With DFT (r2SCAN), we obtain for Ba8Pt3 (R-3, no. 148) a magnetic moment of 0.00 μB per atom. With r²SCAN+rVV10, we obtain for Y2Os2I (R-3m, no. 166) a magnetic moment of 0.00 μB per atom. Calculations on B2 LiTl (at: M) with r²SCAN, harmonic yield a lowest optical phonon at Γ (negative if imaginary) by r2SCAN of 251 cm⁻¹, a highest phonon at Γ without the LO shift by r2SCAN of 251 cm⁻¹, a lowest phonon among the waves that double the cell (negative if imaginary) by r2SCAN of 33 cm⁻¹, a most imaginary phonon (negative, or 0 if there is none) by r2SCAN of 0 cm⁻¹, a top of the phonon spectrum by r2SCAN of 280 cm⁻¹ and a mean phonon frequency by r2SCAN of 151 cm⁻¹. With PBEsol, from the optical spectrum, we obtain for Y2PtAu (Fm-3m, no. 225) (wavelength: 633, thickness: 10) a plasma energy of the free electrons of 5.83 eV. With r²SCAN+D4, we obtain for N4O9 (Amm2, no. 38) a magnetic moment of 0.00 μB per atom. With PBEsol, Reuss's bound at 300 K, we obtain for Mo6Be2C7 (R-3m, no. 166) a Reuss bulk modulus at 300 K by PBEsol of 330.6 GPa. With r²SCAN+rVV10, averaged at 300 K, we obtain for double perovskite Ba2CdTeO6 a mean hole mass of 2.46 mₑ. With HSE06+D3, we obtain for PbHgS2 (C2) a magnetic moment of 0.00 μB per atom. With the static χ⁽²⁾, static, by perturbation theory, we obtain for K2ZnBr4 (dipotassium tetrabromozincate) (P21/m, no. 11) a static d for like polarisations in the best direction of 0.00 pm/V and a powder's static d of 0.00 pm/V. With DFT (r2SCAN), we obtain for Mg5Pt5Zn6Al4 (I-4, no. 82) a magnetic moment of 0.00 μB per atom. With r²SCAN+U, we obtain for orthorhombic perovskite sodium trifluoromanganate a bulk modulus of 67 GPa. Calculations on Cr2B3 (Cmcm, no. 63) (no spin) with DFT (r2SCAN) yield a density of 5.87 g/cm³, a cohesive energy of 5.44 eV/atom and a states at Fermi level of 0.599 per eV per atom. In the lab, Cr2B3 (Cmcm) shows a density of 5.6 g/cm³ (theoretical density). Calculations on In4As2Se3 (P1, no. 1) with hybrid DFT (HSE06) yield a theoretical least direct gap of 1.20 eV. Calculations on gamma-MgH2 (Pbcn) with DFT (r2SCAN) yield a bulk modulus of 51 GPa. Experiment gives MgH2 (Pbcn) a bulk modulus of 44 GPa (295 K). Calculations on Mo3SiP2 (P-62m) with DFT (r2SCAN) yield a phonon-limited resistivity at 300 K of 19.9 μΩ cm. Calculations on Ta3O7F (P2/m, no. 10) with r²SCAN+rVV10 yield a density of 7.65 g/cm³, an energy above competing phases of 41 meV/atom and a cohesive energy of 7.33 eV/atom.